Calculated properties

DFT-HSE06 predicts that trirutile ZnSb2O6 has a calculated direct band gap of 2.77 eV. Experimentally, ZnSb2O6 (P42/mnm) has a band gap of 3.38 eV (tri-rutile, single crystal, optical absorption).
r2SCANh gives Zn7Hg5S12 (I-4) a calculated direct band gap of 1.83 eV, a calculated electronic band gap Eg with SOC included of 1.82 eV, a density ρ of 5.82 g/cm^3 and an energy relative to the most stable decomposition products of 21 meV per atom.
DFT-HSE06 gives defect chalcopyrite ZnGa2Te4 (I-4) a calculated direct band gap of 1.99 eV. Experimentally, it has a band gap of 1.35 eV (defect chalcopyrite, 298 K).
DFT-HSE06 predicts that Bi2SnMg4Ba (R-3m) has a calculated direct band gap of 0.90 eV, a density ρ of 5.16 g/cm^3 and an energy relative to the most stable decomposition products of -1 meV per atom.